formula  symmetry  system  method  remark  result  measured
InGa₃AsSb₃  Cm  -  HISS+SOC  -  calculated band gap Eg 0.00 eV  -
Rh2CdHg3  Cmmm  -3% uniaxial strain along [010]  PET-OMat-S (machine-learned potential)  -  average volume per atom 18.6 Å³/atom  -
Cs₃AgTe  P6₃/m  -  DFT (LDA)  doubtful  N(E) within ~0.2 eV of EF 0.334 states/eV per atom  -
ScInAl₂N₄  C2/m  -  DFT-r2SCAN  -  me* 0.60 m_0  -
BaLaCl5  C2/c  -  DFT-PBEsol  without LO-TO splitting  highest Γ-point phonon frequency 252 1/cm  -
SrCaOTe  P6₃mc  -  DFT-HSE06  -  bulk elastic modulus 42 GPa  -
CdZnTe2  Pmn21  -  DFT-r2SCAN  -  lowest zone-center optical phonon frequency (negative if imaginary) 29.32 1/cm; average lattice thermal conductivity at 300 K 4.769 W m-1 K-1; average κL at 300 K (isotopically pure) 4.861 W m-1 K-1  Cd0.5Zn0.5Te (alloy, F-43m): thermal conductivity = 2.473 W/(m K) (295 K, photopyroelectric diffusivity and effusivity)
Mg₃HgO₄  Imm2  -  DFT-PBEsol  -  lowest zone-center optical phonon frequency (negative if imaginary) 48.50 1/cm  -
pyrite-type SnO₂  -  +1% uniaxial strain along [111]  DFT-HSE06  -  lowest zone-center optical phonon frequency (negative if imaginary) 114.5 1/cm  -
La2ZnSi  Fm-3m  on the lattice of La2AgSi  DFT-HSE06  -  N(E) within ~0.2 eV of EF 0.487 states/eV per atom; mean Fermi velocity ⟨vF⟩ 5.219 10⁵ m/s  -
ZrCuGe  P4/nmm  -  DFT-r2SCAN  -  average volume per atom 16.3 Å³/atom  -
Cd₄SSe₃  Pmn2₁  -  Hartree-Fock  -  calculated minimum direct band gap 7.498 eV  -